First-principles data

formula	symmetry	case	method	remark	result	observed
Zn4SSeTe2	P-42m	point defect V_Se[0], 32-atom cell	HSE06@PBE	-	computed maximum bandgap in the neighbourhood of the Fermi energy 2.225 eV; computed HOMO-LUMO gap 2.225 eV	-
lithium aluminum hydride (LiAlH4)	Cmm2	under +0.75% of biaxial strain in the (110) plane	PW91	-	computed maximum bandgap in the neighbourhood of the Fermi energy 3.999 eV; computed HOMO-LUMO gap 3.999 eV	-
CdTiPAs	R3m	point defect As_P[0], under +1% of biaxial strain in the (0001) plane (on the ordered crystal's own axes), 32-atom cell	GGA-PBEsol	-	computed maximum bandgap in the neighbourhood of the Fermi energy 0.530 eV; computed HOMO-LUMO gap 0.530 eV	-
barium sulfide (BaS)	I4/mmm	under +1% of biaxial strain in the (001) plane	GGA-PBEsol	-	computed maximum bandgap in the neighbourhood of the Fermi energy 1.969 eV; computed HOMO-LUMO gap 1.969 eV	unstrained BaS (rock salt, Fm-3m): band gap 3.8 eV (indirect)
YInAlGaO6	R3	point defect Sn_In, 1 in 4	GGA-PBE	-	computed maximum bandgap in the neighbourhood of the Fermi energy 1.975 eV; computed HOMO-LUMO gap 0.000 eV	-
Ga4AlAs5	I-4	point defect Li_i[0], 30-atom cell	GGA-PBE	-	computed maximum bandgap in the neighbourhood of the Fermi energy 0.715 eV; computed HOMO-LUMO gap 0.000 eV	Al0.2Ga0.8As (alloy, F-43m): band gap 1.76 eV (film, low temperature, -400 mV bias, photocurrent onset)
β-silicon nitride	P63/m	point defect Al_Si, 1 in 12	GGA-PBE	-	computed maximum bandgap in the neighbourhood of the Fermi energy 4.196 eV; computed HOMO-LUMO gap 0.000 eV	undoped Si3N4 (amorphous): band gap 5.0 eV (stoichiometric)
aluminum nitride (AlN)	-	-	HSE	-	computed maximum bandgap in the neighbourhood of the Fermi energy 5.486 eV; computed HOMO-LUMO gap 5.486 eV	band gap 5.9 eV (hexagonal, 293 K)
Ge3Si3N8	Pm	point defect V_Ge[0] (site 1 of 3), 28-atom cell	PBE0	-	computed maximum bandgap in the neighbourhood of the Fermi energy 2.071 eV; total spin magnetic moment of the cell 4 μ_B; largest on-site spin moment 0.725 μ_B	-
In4Te2SeS	P3m1	point defect V_Te[0] (site 2 of 2), 32-atom cell	HSE06@PBE	-	computed maximum bandgap in the neighbourhood of the Fermi energy 0.585 eV; computed HOMO-LUMO gap 0.585 eV	-
NaAgF2	Pm	O substituting for F (site 5 of 6), 8.33% O	GGA-PBEsol	-	computed maximum bandgap in the neighbourhood of the Fermi energy 0.254 eV; computed HOMO-LUMO gap 0.254 eV	-
W2S3Te	P3m1	-	HSE	-	computed maximum bandgap in the neighbourhood of the Fermi energy 0.995 eV; computed HOMO-LUMO gap 0.995 eV	-
gamma-copper(I) iodide	F-43m	point defect Cu_I[0], 32-atom cell	GFN1-xTB (tight binding)	-	computed maximum bandgap in the neighbourhood of the Fermi energy 2.151 eV; computed HOMO-LUMO gap 2.151 eV	undoped CuI (sphalerite, F-43m): band gap 3.06 eV (298 K)
Bi2Sb2Se3Te3	P-1	point defect Bi_Sb[0], 30-atom cell	PBE0@PBE	doubtful: the k-points may have missed a band edge, or a crossing of bands	computed maximum bandgap in the neighbourhood of the Fermi energy 0.488 eV; computed HOMO-LUMO gap 0.488 eV	-
Li2TaNbO6	R3	neutral O interstitial, 40-atom cell	GGA-PBE	-	computed maximum bandgap in the neighbourhood of the Fermi energy 2.881 eV; computed HOMO-LUMO gap 2.881 eV	-
SnGe4SiN8	C2/m	C substituting for N (next to 3 Ge and 1 Si), 6.25% C	PBE0	doubtful: the k-mesh, or the interpolation on it, may be too coarse	computed maximum bandgap in the neighbourhood of the Fermi energy 1.149 eV; computed HOMO-LUMO gap 0.000 eV	-
PbTi2SnO6	P4mm	F substituting for O (1-fold site), 16.7% F	HSEsol	doubtful	computed maximum bandgap in the neighbourhood of the Fermi energy 1.465 eV	-
Hf3ZrO8	I-42m	point defect Si_Hf (site 2 of 2), 8.33% Si	GGA-PBE	-	computed maximum bandgap in the neighbourhood of the Fermi energy 4.170 eV; computed HOMO-LUMO gap 4.170 eV	-
Sc4AlInN6	Cmmm	-	HSE	-	computed maximum bandgap in the neighbourhood of the Fermi energy 1.492 eV; computed HOMO-LUMO gap 1.492 eV	-
InGaAl4As6	P2	point defect S_As (next to 4 Al), 1 in 12	GGA-PBEsol	-	computed maximum bandgap in the neighbourhood of the Fermi energy 0.826 eV; computed HOMO-LUMO gap 0.000 eV	-
ScPb2NbO6	Amm2	-	SCAN	-	computed maximum bandgap in the neighbourhood of the Fermi energy 3.079 eV; computed HOMO-LUMO gap 3.079 eV	ScPb2NbO6 (alloy, Pm-3m): band gap 3.2 eV (optical absorption edge)
Cd3SSe2	I-4m2	-	HSE06@PBE	-	computed maximum bandgap in the neighbourhood of the Fermi energy 1.580 eV; computed HOMO-LUMO gap 1.580 eV	-
Pb3Sn2S4Se	Cm	point defect V_Pb[0] (site 2 of 3), 30-atom cell	PW91	-	computed maximum bandgap in the neighbourhood of the Fermi energy 0.330 eV; computed HOMO-LUMO gap 0.000 eV	-
InGaMgO4	R3m	-	HSE06@PBE	-	computed maximum bandgap in the neighbourhood of the Fermi energy 3.844 eV; computed HOMO-LUMO gap 3.844 eV	-
Cd2Zn2S3Se	P3m1	-	HSE06@PBE	-	computed maximum bandgap in the neighbourhood of the Fermi energy 2.181 eV; computed HOMO-LUMO gap 2.181 eV	-
α-cristobalite silica	-	point defect Sn_Si, 1 in 8	HSE06@PBE	-	computed maximum bandgap in the neighbourhood of the Fermi energy 5.980 eV; computed HOMO-LUMO gap 5.980 eV	undoped SiO2 (phase not stated): band gap 9.0 eV (indirect)
Pb2SSe	R-3m	point defect Li_i[0], 28-atom cell	mBJ	-	computed maximum bandgap in the neighbourhood of the Fermi energy 0.872 eV; computed HOMO-LUMO gap 0.000 eV	undoped PbS0.5Se0.5 (alloy, Fm-3m): band gap 0.33 eV (300 K)
epsilon-molybdenum trioxide	-	point defect N_O (site 2 of 3), 1 in 24	rVV10	-	computed maximum bandgap in the neighbourhood of the Fermi energy 0.846 eV; computed HOMO-LUMO gap 0.846 eV	undoped MoO3 (Pnma): band gap 2.9 eV (direct)
cesium lead bromide (CsPbBr3)	I4/mcm	-	GGA-PBEsol	-	computed maximum bandgap in the neighbourhood of the Fermi energy 1.464 eV; computed HOMO-LUMO gap 1.464 eV	-
Li3FeF6	P-31m	-	HSE	-	computed maximum bandgap in the neighbourhood of the Fermi energy 4.944 eV; computed HOMO-LUMO gap 4.944 eV; largest on-site spin moment 4.342 μ_B	-
YSc4InN6	Cm	point defect Hf_Sc (site 3 of 4), 1 in 8	LDA	-	computed maximum bandgap in the neighbourhood of the Fermi energy 0.554 eV; computed HOMO-LUMO gap 0.000 eV	-
ilmenite-type lithium niobate	-	-	LDA	-	computed maximum bandgap in the neighbourhood of the Fermi energy 3.904 eV; computed HOMO-LUMO gap 3.904 eV	LiNbO3 (R3c): optical gap 3.72 eV (single crystal, undoped)